In the lab, Cs2Se (phase not stated) shows a density of 4.39 g/cm³ (pycnometric) and a cohesive energy of 2.85 eV per atom (heats of formation). According to DFT-r2SCAN, Cs2Se (space group Fm-3m) has a density of 3.80 g cm⁻³, an energy above the convex hull of competing phases of -173 meV atom⁻¹ and an E_coh per atom of 2.58 eV per atom.
At the r²SCAN+rVV10 level, YO(OH) (space group Pca21) shows an E_f of -2.90 eV per atom.
According to DFT-PBE, Fe2O3·2H2O (space group C2) has a largest atomic magnetic moment of 3.23 μ_B, a μ0M of 0.00 T and an energy of the lowest non-ferromagnetic order relative to the ferromagnetic state of -581 meV per magnetic atom.
According to DFT-HSE06, LiTbO2 (space group R-3m) (remark: 4f levels left out) has a calculated minimum direct band gap of 6.41 eV.
According to DFT-r2SCAN, Ra2N2(CN2) (space group C2/m) (remark: the magnetic order is undecided) has a magnetic moment of 0.06 μB per atom.
At the DFT-r2SCAN level, Ra3Bi2O7 (space group I4/mmm) shows a magnetic moment of 0.00 μB per atom.
At the DFT-r2SCAN level, Lu2B3 (space group Cmcm) shows a B0 of 111 GPa.
At the r²SCAN+rVV10 level, Li3Ti3Cl14 (space group P1) shows an E_f of -1.95 eV per atom.
At the mBJ level, Cs2HgSn (space group Cmcm) shows a calculated Eg^dir − Eg (mBJ) of 0.00 eV.
At the DFT-HSE06 level, Ba2CdAs2 (space group Cmc2_1) shows a magnetic moment of 0.00 μB per atom.
According to DFT-r2SCAN, K2PdBi2 (space group Cmcm) has a density of 5.39 g cm⁻³, an E_coh per atom of 2.45 eV per atom and a Fermi-level density of states of 0.453 per eV per atom.
According to DFT-PBE, RbLiZnS2 (space group I-4m2) has a magnetic moment of 0.00 μB per atom.
As measured, V2O5 (Pmmn) has a density of 3.357 g/cm³. At the r²SCAN+U level, V2O5 (space group Fdd2) shows a density of 2.38 g cm⁻³ and an energy above the convex hull of competing phases of 51 meV atom⁻¹.
At the DFT-r2SCAN level, Na2AgI4 (space group P-1) shows an average volume per atom of 37.1 Å^3/atom.
According to DFT-r2SCAN, BaMgSiS4 (space group I222) has a r2SCAN high-frequency relative permittivity of 4.12.
At the DFT-r2SCAN level, Sr4Pt3Ge5 (space group R3) shows a magnetic moment of 0.00 μB per atom.
According to r²SCAN+rVV10, TlSnSbSe3 (space group C2/m) has a density of 6.87 g cm⁻³, an energy above the convex hull of competing phases of 10 meV atom⁻¹ and an E_coh per atom of 3.20 eV per atom.
According to DFT-r2SCAN, GdNb2B6 (space group P6/mmm) has a density of 7.45 g cm⁻³, an energy above the convex hull of competing phases of -18 meV atom⁻¹, an E_coh per atom of 6.76 eV per atom and a Fermi-level density of states of 0.22 per eV per atom.
According to r²SCANh, ordered SiSe0.5S1.5 (space group C2) has a calculated band gap Eg of 3.87 eV.
At the DFT-r2SCAN level, La2MnP2F2 (space group P-4m2) shows a magnetic moment of 0.00 μB per atom.
At the r²SCAN+rVV10 level, ordered Mg0.25Zn0.75Se (space group P-43m) shows a magnetic moment of 0.00 μB per atom.
At the r²SCAN+U level, Li5Al3V2O10 (space group C2/m) (element: Li) shows a mean binding energy of lithium in the compound of 3.58 eV per atom, an average potential vs. Li metal for complete Li removal of 3.58 V, a volume change upon lithium uptake relative to the lithium-free structure of 6.5 % and a decomposition energy after full lithium extraction (negative if stable) of 264 meV atom⁻¹.
In experiments on PbSnO3 (Fd-3m), the volume is 15.39 Å³/atom (diffraction). At the DFT-r2SCAN level, PbSnO3 (space group P-31c) shows an average volume per atom of 17.4 Å^3/atom.
At the DFT-r2SCAN level, KCrF3 (space group I4/mcm) shows an E_f of -2.88 eV per atom.
At the r²SCAN+rVV10 level, Mg11Bi8 (space group P-3m1) shows an E_f of -0.24 eV per atom.
At the DFT-r2SCAN level, Li14MgO8 (space group F-43m) shows a magnetic moment of 0.00 μB per atom.
At the DFT-PBE level, Na3TiCl6 (space group P2_1/c) shows an average volume per atom of 24.0 Å^3/atom.
According to DFT-r2SCAN, Li2HgO2 (space group Fddd) has a magnetic moment of 0.00 μB per atom.
According to HSEsol, CsAuTe (space group Pnma) has a calculated band gap Eg of 2.35 eV.
At the DFT-r2SCAN level, a (1 1 1) slab of C15 TaV2 (space group Fd-3m) shows a surface energy σ of 2.92 J m⁻².
At the DFT-PBE level, NbMnP (space group Pnma) shows an average volume per atom of 13.2 Å^3/atom.
At the DFT-r2SCAN level, RbNaCdO2 (space group C2/c) shows a magnetic moment of 0.00 μB per atom.